First-principles data

Q: What does DFT-r2SCAN give for hexagonal RbSc₁₉Zr₄O₄ (P6̄m2, No. 187)?
A: The volume is 21.1 Å³/atom.

Task: estimate the DFT-HSE06 result for rhombohedral Ba₃W₂O₉ (R3̄c, No. 167).
Answer: volume 15.0 Å³/atom
Experimentally, Ba3W2O9 (R-3c) has a volume of 14.80 Å³/atom (diffraction).

Q: What does r²SCAN+rVV10 give for cubic RuSbI (P2₁3, No. 198)?
A: The volume is 22.7 Å³/atom.

Q: What does DFT-PBEsol give for orthorhombic ZrIn (Cmcm, No. 63)?
A: The volume is 22.0 Å³/atom.

Task: estimate the DFT-r2SCAN result for Li4CdGe2TeSe6 (Cc).
Answer: volume 25.3 Å³/atom

Q: What does DFT-r2SCAN give for hexagonal KHf₂N₃ (P6₃/mmc, No. 194)?
A: The volume is 13.8 Å³/atom.

Q: What does DFT-HSE06 give for monoclinic Li₂SrCaCuPN₄ (P2₁, No. 4)?
A: The volume is 12.4 Å³/atom.

Task: estimate the DFT-r2SCAN result for monoclinic Hf₂ZrO (Cc, No. 9).
Answer: volume 17.4 Å³/atom

Task: estimate the DFT-r2SCAN result for tetragonal Ir₂Ga (P4/mmm, No. 123).
Answer: volume 14.1 Å³/atom

Task: estimate the DFT-HSE06 result for orthorhombic magnesium gallate (MgGa₂O₄) (Imma, No. 74).
Answer: volume 10.2 Å³/atom

Q: What does r²SCAN+rVV10 give for orthorhombic Ba₃Sb₂O (Pbam, No. 55)?
A: The volume is 33.5 Å³/atom.
In the lab, it shows a volume of 33.35 Å³/atom (293 K, diffraction).

Q: What does r²SCAN+rVV10 give for Nb3O4(PO4)2F (P21/c)?
A: The volume is 14.3 Å³/atom.

Task: estimate the DFT-r2SCAN result for SrLu2O4 (Pnma).
Answer: volume 13.9 Å³/atom

Task: estimate the DFT-r2SCAN result for tetragonal CoNi₃Si₈ (I4/mmm, No. 139).
Answer: volume 12.7 Å³/atom

Q: What does DFT-r2SCAN give for tetragonal Pt₅Ag₂In (P4/mmm, No. 123)?
A: The volume is 16.2 Å³/atom.

Q: What does DFT-r2SCAN give for Zr4NbMoC2N2 (Pmma)?
A: The volume is 13.6 Å³/atom.

Task: estimate the r²SCAN+rVV10 result for tetragonal Ca₃CdO₄ (P4/mmm, No. 123).
Answer: volume 13.4 Å³/atom

Q: What does r²SCAN+rVV10 give for monoclinic Mg₄Cd₁₀SnTe₁₆ (Cm, No. 8)?
A: The volume is 34.4 Å³/atom.

Task: estimate the DFT-r2SCAN result for rhombohedral Zr₃Pt₄ (R3̄, No. 148).
Answer: volume 18.2 Å³/atom

Q: What does r²SCAN0 give for monoclinic Sr₃Y₈AgF₃₂ (Cm, No. 8)?
A: The volume is 13.0 Å³/atom.

Task: estimate the DFT-HSE06 result for ilmenite-type zinc metatitanate.
Answer: volume 10.3 Å³/atom

Task: estimate the DFT-r2SCAN result for CsLuScThTe2 (P4mm).
Answer: volume 31.5 Å³/atom

Task: estimate the HSEsol result for tetragonal Al₂SbAs (I4̄2d, No. 122).
Answer: volume 25.4 Å³/atom

Task: estimate the DFT-r2SCAN result for cubic La₃Ga₃Ir₂O₁₂ (Ia3̄d, No. 230).
Answer: volume 13.0 Å³/atom

Q: What does r²SCAN+U give for orthorhombic CuMo₂O₆ (Amm2, No. 38)?
A: The volume is 12.7 Å³/atom.

Q: What does DFT-r2SCAN give for orthorhombic MgAl₆SiAs₈ (Pmn2₁, No. 31)?
A: The volume is 23.0 Å³/atom.

Task: estimate the r²SCAN+rVV10 result for orthorhombic lithium aluminum telluride (LiAlTe₂) (Pna2₁, No. 33).
Answer: volume 29.8 Å³/atom

Task: estimate the DFT-r2SCAN result for triclinic BiCuBr₄ (P1̄, No. 2).
Answer: volume 31.1 Å³/atom

Task: estimate the r²SCAN+rVV10 result for hexagonal TlVCl₃ (P6₃/mmc, No. 194).
Answer: volume 24.0 Å³/atom

Q: What does DFT-HSE06 give for Bi12RhTa2ReO28 (P1)?
A: The volume is 15.0 Å³/atom.

Task: estimate the DFT-r2SCAN result for orthorhombic SrIrGa₄ (Pmma, No. 51).
Answer: volume 19.5 Å³/atom

Q: What does DFT-r2SCAN give for cubic LuPt (Pm3̄m, No. 221)?
A: The volume is 19.7 Å³/atom.